Compound, Space group, Method, Mean atomic volume [Å³ per atom], measured
cadmium(II) selenide (CdSe), "Fm-3m, #225", r2SCAN+rVV10, 22.6, CdSe (P63mc): volume 28.05 Å³/atom (diffraction)
cobalt(IV) oxide (CoO2), "Pnnm, #58", r2SCAN+U+rVV10, 8.3, CoO2 (Cm): volume 10.12 Å³/atom (diffraction)
Cs3CuOTe, "P2_1/m, #11", DFT (r2SCAN), 39.1, -
ThUC4, "P4/mmm, #123", DFT (r2SCAN), 14.5, -
Ba2Be3O5, "P321, #150", DFT (r2SCAN), 13.7, -
elemental antimony (Sb), "P6/mmm, #191", DFT (PBE), 27.5, Sb (R-3m): volume 30.14 Å³/atom (diffraction)
RbCr2F6, "P2_12_12_1, #19", r2SCAN+U, 17.1, -
CoNiAl6, Pmc21, DFT (r2SCAN), 14.2, -